{"compound": "AlGa₃InAs₅", "space_group": "R3m", "method": "LDA", "remark": "doubtful: it includes the strain energy of another functional's geometry", "enthalpy of formation [eV per atom]": -0.31}
{"compound": "SnHf₂GeO₈", "space_group": "Cmmm", "system": "+1.5% (010) biaxial strain", "method": "mBJ", "direction-averaged hole mass m_h (harmonic mean) [m0]": 2.181}
{"compound": "rock-salt GaN", "space_group": "Fm-3m", "method": "PW91", "V/N [Å³/atom]": 9.8, "experiment": "GaN (P63mc): volume = 11.52 Å³/atom (diffraction)"}
{"compound": "antifluorite potassium hexabromorhenate(IV)", "space_group": "Fm3̄m", "system": "under biaxial strain of +2.4% in the (001) plane, other dimensions fixed", "method": "PBEsol", "remark": "not the ground state", "maximum local spin moment [μB]": 2.315}